Simulation summary

| compound | space group | theory | remark | result | measured |
|---|---|---|---|---|---|
| ZrNbSn2Se8 | Pm | r2SCAN+D3(BJ) | - | density 5.668 g/cm³; average nearest-neighbor distance 2.637 Å; lattice parameter a 6.719 Å; cell parameter along the b axis 3.736 Å; lattice parameter c 12.29 Å; lattice parameter β (conventional cell) 90.11 degrees | - |
| URu2Si2 | I4/mmm | GGA-PBEsol | not the ground state | cell volume per atom 15.8 A^3/atom | volume = 17.16 Å³/atom (diffraction) |